Computed values

- rock-salt CZr: DFT (PBE) density of electronic states g(E) within roughly 0.2 eV on either side of the Fermi level 0.154 states/eV per atom, avg. Fermi velocity vF 5.645 10⁵ m/s, Voigt–Reuss–Hill shear modulus 163.5 GPa, VRH-averaged elastic modulus E 394.0 GPa, elastic stiffness constant C11 462.1 GPa, elastic stiffness constant C12 102.6 GPa [experimental value: shear modulus 172 GPa (single crystal, 298 K, carbon-deficient, C/Zr 0.94-0.89), Young's modulus 400 GPa (B1), C11 472 GPa (single crystal, 298 K, carbon-deficient, ZrC0.89 to ZrC0.94), C12 100 GPa (roughly, at room temperature, from phonon dispersion curves)]
- Ag6AlBi (No. 25), under uniaxial strain of -0.75% in the [010] direction: DFT (r2SCAN) density of electronic states g(E) within roughly 0.2 eV on either side of the Fermi level 0.270 states/eV per atom
- Nb (Fm-3m): rev-vdW-DF2 density of electronic states g(E) within roughly 0.2 eV on either side of the Fermi level 1.518 states/eV per atom, avg. Fermi velocity vF 5.149 10⁵ m/s
- CoIrNiAl (Pmmm): DFT (r2SCAN) density of electronic states g(E) within roughly 0.2 eV on either side of the Fermi level 0.778 states/eV per atom, avg. Fermi velocity vF 3.302 10⁵ m/s, spin polarisation of the electronic states near the Fermi level -44.22 %, largest local spin magnetic moment μ_spin 1.796 μB